{"compound": "tetragonal HfTaB2", "space_group": "P4/mmm", "method": "TPSS", "volume [Å³/atom]": 12.9}
{"compound": "rock-salt HfN", "space_group": "Fm-3m", "method": "LAK", "volume [Å³/atom]": 11.8, "experiment": "volume 11.53 Å³/atom (diffraction)"}
{"compound": "rhombohedral YBiAl2O6", "space_group": "R32", "method": "GGA-PBE", "volume [Å³/atom]": 10.7}
{"compound": "monoclinic ScAl2BN4", "space_group": "Pm", "method": "PET-OMat-S (machine-learned potential)", "volume [Å³/atom]": 10.3}
{"compound": "trigonal MnZnSeTe", "space_group": "P3m1", "method": "PET-OMat-S (machine-learned potential)", "remark": "not the ground state", "volume [Å³/atom]": 22.1}
{"compound": "monoclinic CSi7", "space_group": "Pm", "method": "r²SCAN", "volume [Å³/atom]": 17.3}
{"compound": "monoclinic SrHfAu8Sb4", "space_group": "C2/m", "method": "GGA-PBE", "volume [Å³/atom]": 22.5}
{"compound": "monoclinic ZrTi2PdSi4", "space_group": "Pm", "system": "+3% uniaxial strain parallel to [010]", "method": "PET-MAD-S 1.6 (machine-learned potential)", "volume [Å³/atom]": 16.0}
{"compound": "trigonal SnHf3O8", "space_group": "P3m1", "system": "+0.5% (0001) biaxial strain", "method": "LDA", "volume [Å³/atom]": 29.1}
{"compound": "calcite (CaCO3)", "system": "pressure: 4 GPa", "method": "RPBE", "volume [Å³/atom]": 12.5, "experiment": "CaCO3 (R-3c) at ambient pressure: volume 12.14 Å³/atom (diffraction)"}
{"compound": "orthorhombic TaSi", "space_group": "Cmmm", "method": "GGA-PBEsol", "volume [Å³/atom]": 15.4}
{"compound": "cubic LiPdAl2", "space_group": "Fm-3m", "method": "GGA-PBE", "volume [Å³/atom]": 14.2, "experiment": "volume 13.81 Å³/atom (diffraction)"}